Computed values

compound, symmetry, system, functional, result, experiment
AlGaInO₆Sc, No. 146, -1.5% uniaxial strain along [0001], SevenNet-0+D3(BJ) (machine-learned potential), elastic strain energy 1.475 meV/atom; tension-positive uniaxial stress -2.957 GPa, -
ordered In₀.₅Ga₀.₅N, No. 156, +1.2% uniaxial strain along [0001], GGA-PBEsol, computed minimum direct band gap 0.225 eV, "In0.5Ga0.5N (alloy, wurtzite, P63mc): band gap = 1.75 eV (film, 295 K, optical absorption)"